compound & space group & observed & theory & result \\
\hline
Ge₃P₄ & P4̄3m & - & r²SCAN & shear modulus 48 GPa; Young's modulus 116 GPa \\
Ba₂Cu₆P₅ & I4/mmm & - & r²SCAN & energy of formation -0.53 eV per atom \\
Cs₃InO₃ (111̄) surface & P2₁/c & - & r²SCAN & surface energy 0.27 J/m² \\
CrTcOF₅·4H₂O & P2₁ & - & r2SCAN+U+rVV10 & shear modulus 32 GPa; Young's modulus 77 GPa \\
CaZnOS & P63mc & - & r²SCAN & energy of formation -2.10 eV per atom \\
Zn3Al2Te6 & R3 & - & r2SCAN+rVV10 & shear modulus 22 GPa; Young's modulus 55 GPa \\
Bi₃Te₂Se & P3̄m1 & - & rev-vdW-DF2 & energy of formation -0.24 eV per atom \\
KZnAs & P6₃/mmc & volume 26.43 Å³/atom (diffraction) & r²SCAN & volume 26.2 Å³ per atom \\